We ran B3PW91 on GaGe3C3N (Pm) and found that its calculated smallest direct gap is 3.933 eV. We ran HSE06 on KAg₂PSe₄ (No. 121) (with the lattice vectors of KAg₂PS₄) and found that its calculated smallest direct gap is 1.895 eV. We ran HSE06 on Ca₂Bi₂O₇ (No. 2) and found that its calculated smallest direct gap is 2.400 eV. When LiNaAl2S4 (I-4) is calculated with vdW-DF-cx (remark: doubtful: it relaxed to a cell whose proportions differ from the given one's by over 8%), the calculated smallest direct gap is 3.787 eV. We ran HSE06+D3(BJ) on ZrS2 (R-3m) (+1.5% biaxial strain in the (0001) plane) and found that its calculated smallest direct gap is 2.351 eV. When BaMgSbF (P4/nmm) is calculated with TASK, the calculated smallest direct gap is 2.196 eV. When yttrium scandate (YScO₃) (No. 155) is calculated with DD-RSH-CAM, the calculated smallest direct gap is 7.676 eV. We ran HSE06 on ordered Sb₂Se₀.₅Te₂.₅ (No. 166) and found that its calculated smallest direct gap is 0.349 eV. We ran HSE06 on Sr3As2 (P-3m1) (remark: doubtful: it relaxed to a cell whose proportions differ from the given one's by over 8%) and found that its calculated smallest direct gap is 1.729 eV and its hole mass (harmonic mean over directions) is 0.474 m_e. We ran M06-HF on NaLiAl2Te4 (I-4) and found that its calculated smallest direct gap is 7.524 eV. We ran vdW-DF-C09 on NaYSeTe (No. 24) (+1.6% isotropic strain within the (001) plane) and found that its calculated smallest direct gap is 2.222 eV. We ran HSE06 on Ba2ScO3F (P4/nmm) and found that its calculated smallest direct gap is 5.248 eV. When InGa₂P₂As (No. 119) (under 1 GPa) is calculated with GW (G0W0@r2SCAN), the calculated smallest direct gap is 1.758 eV. When magnesium bromide (MgBr₂) (No. 166) (with the lattice vectors of MgCl₂) is calculated with HSE06+D3(BJ), the calculated smallest direct gap is 6.136 eV. In experiments on unstrained MgBr2 (P-3m1), the band gap is 8.2 eV. When NaMgSbO₄ (No. 82) (under 20 GPa) is calculated with M08-HX, the calculated smallest direct gap is 6.871 eV. We ran HISS on Cu₄ZrS₄ (No. 121) (+1.6% isotropic strain within the (110) plane) and found that its calculated smallest direct gap is 3.322 eV. When BiAlO₃ (No. 99) (under 20 GPa) is calculated with PBEsol+D3(BJ), the calculated smallest direct gap is 2.123 eV. We ran PBEsol on Cu₂SiS₃ (No. 36) (+0.75% isotropic strain within the (010) plane) and found that its calculated smallest direct gap is 1.399 eV. Experiment gives unstrained Cu2SiS3 (Cc) a band gap of 2.56 eV (powder). We ran HSEsol on 3R-tungsten disulfide (No. 160) (under 0.5 GPa) and found that its calculated smallest direct gap is 2.334 eV. As measured, WS2 (3R, R3m) at ambient pressure has a smallest direct gap of 2.06 eV (77 K, A exciton transition energy, exciton binding not added). When Ga₂S₅ (No. 87) is calculated with HSE06, the calculated smallest direct gap is 2.851 eV. We ran HSE06 on Cu2InAlSe4 (I-4) and found that its calculated smallest direct gap is 1.455 eV. When zinc sulfide (ZnS) (No. 180) is calculated with B3LYP, the calculated smallest direct gap is 3.136 eV. Experiment gives ZnS (sphalerite, F-43m) a band gap of 3.6 eV. We ran r2SCANh on copper aluminum diselenide (CuAlSe₂) (No. 84) (+1.5% isotropic strain within the (001) plane) and found that its calculated smallest direct gap is 3.915 eV, its energy relative to the unstrained cell is 0.390 meV/atom and its mean in-plane stress, positive in tension is 0.325 GPa. In experiments on unstrained CuAlSe2 (chalcopyrite, I-42d), the band gap is 2.65 eV (110 K, direct). When BaZnBO₃F (No. 174) is calculated with MS1, the calculated smallest direct gap is 4.774 eV. When ordered SnSe₀.₇₅S₀.₂₅ (No. 8) is calculated with r2SCANh, the calculated smallest direct gap is 1.666 eV. In experiments on SnSe0.75S0.25 (alloy, Pnma), the band gap is 0.94 eV (300 K). We ran SCAN+rVV10 on Cs₂RbTlCl₄ (No. 139) (under uniaxial strain of -2% in the [001] direction) and found that its calculated smallest direct gap is 4.229 eV. We ran DSH on zinc-blende beryllium sulfide (No. 216) (-1% isotropic strain within the (110) plane) and found that its calculated smallest direct gap is 7.346 eV. We ran DD-r2SCANH on Sr3BPO3 (P63/mmc) and found that its calculated smallest direct gap is 3.978 eV. We ran r2SCAN on Cs₂AgRhCl₆ (No. 164) (+2% isotropic strain within the (10-10) plane) and found that its calculated smallest direct gap is 1.793 eV. When CsAgPo (No. 129) (+2% isotropic strain within the (001) plane) is calculated with TASK, the calculated smallest direct gap is 1.672 eV. We ran LC-ωPBE on BaCaOSe (No. 186) and found that its calculated smallest direct gap is 8.674 eV, its shear modulus (Hill average) is 19.99 GPa, its Young's modulus (Hill average) is 52.65 GPa, its elastic constant C11 is 71.55 GPa, its elastic constant C12 is 35.66 GPa and its elastic constant C13 is 37.72 GPa. We ran HSE06 on ScGa4N5 (I-4m2) and found that its calculated smallest direct gap is 3.233 eV.